Compound; Space group; Theory; Remark; Result; observed
beryllium ferrite (BeFe2O4); Pnma; r2SCAN+U; -; magnetic moment 0.0 μB per atom; -
lanthanum orthochromite (LaCrO3); Pnma; r2SCAN+U with spin-orbit coupling; -; "canting angle 0.78 °; weak moment per magnetic atom 0.037 μB"; -
I6BrCl; P1; HSE06+D3; -; calculated band gap 1.8 eV; -
Na2FeTeO6; P1; r2SCAN+U; the magnetic order is undecided; magnetic moment 0.4 μB per atom; -
Mn3Co4Si; Im-3m; r²SCAN; -; "density 7.95 g/cm³; cohesive energy 4.44 eV/atom; states at Fermi level 0.43 per eV per atom"; -
L12 MnPd3; -; r²SCAN; the magnetic order is undecided; magnetic moment 0.0 μB per atom; -
BaFe2N2; I4/mmm; r²SCAN; -; magnetic moment 0.0 μB per atom; -
SrMg3GeN4; Cm; HSE; -; calculated least direct gap 2.45 eV; -
LiCa7; Im-3m; r²SCAN; -; volume 41 Å³ per atom; -
Rb3FeO4; Imm2; r2SCAN+U; -; volume 20 Å³ per atom; -
K2C7N10; P1; HSE; -; calculated least direct gap 2.88 eV; -
BaFeS2; C2/c; r2SCAN+rVV10; -; "density 4.41 g/cm³; cohesive energy 4.84 eV/atom"; -
ZnBe3ReN5; P21; r2SCAN+rVV10; -; formation energy -0.6 eV per atom; -
Zr5CuP3; P63/mcm; r²SCAN; -; volume 17 Å³ per atom; -
Rb2AuAlAs2; P42/m; HSE; -; calculated least direct gap 2.20 eV; -
KMg4P3; R-3m; r2SCAN+rVV10; -; magnetic moment 0.0 μB per atom; -
beta-zinc diphosphide; -; r²SCAN; -; electronic permittivity by r2SCAN 9.10; -
NbPtGe; Pnma; r²SCAN; -; "density 12.45 g/cm³; energy above competing phases -9 meV/atom; cohesive energy 5.91 eV/atom; states at Fermi level 0.53 per eV per atom"; -
calcium tetrafluoroberyllate (CaBeF4); I41/amd; GGA-PBE; -; calculated band gap 7.9 eV; -
Sr3Er2O6; R-3c; HSE; 4f levels left out; calculated band gap 5.2 eV; -
WAlB; Cmcm; r²SCAN; -; formation energy -0.3 eV per atom; -
YIrI; P-3m1; r2SCAN+rVV10; -; magnetic moment 0.0 μB per atom; -
ScHS2; Cmc21; r2SCAN+rVV10; -; magnetic moment 0.0 μB per atom; -
calcium disilicide (CaSi2); I41/amd; GGA-PBE; -; "density 2.57 g/cm³; cohesive energy 4.04 eV/atom; states at Fermi level 0.28 per eV per atom"; density 2.58 g/cm³ (α-ThSi2 type, high-pressure high-temperature synthesised form, X-ray diffraction)
β-mercury(II) sulfide; F-43m; r2SCAN+rVV10; -; bulk modulus 62 GPa; HgS (cinnabar): bulk modulus 19.4 GPa (isothermal, powder XRD)
SmFeN2; P3121; r²SCAN; -; "density 7.01 g/cm³; energy above competing phases 13 meV/atom"; -
KBO2; I-42d; GGA-PBE; -; formation energy -2.0 eV per atom; KBO2 (phase not stated): formation enthalpy -995 kJ/mol, or -2.578 eV/atom (single crystal, 298.15 K, extrapolated from K2O-B2O3 mixtures of lower K2O content, solution calorimetry)
Ru2VGa; Fm-3m; r²SCAN; -; "density 10.06 g/cm³; cohesive energy 5.58 eV/atom; states at Fermi level 0.13 per eV per atom"; -
Ta2ZnAl3; P63/mmc; r²SCAN; -; volume 15 Å³ per atom; -
K3TiS4; C2/m; HSE; -; calculated least direct gap 1.59 eV; -
AgBe2BS4; I-42m; HSEsol; -; magnetic moment 0.0 μB per atom; -
Ag2GeS3; Cmc21; r²SCAN; -; volume 22 Å³ per atom; volume 22.06 Å³/atom (diffraction)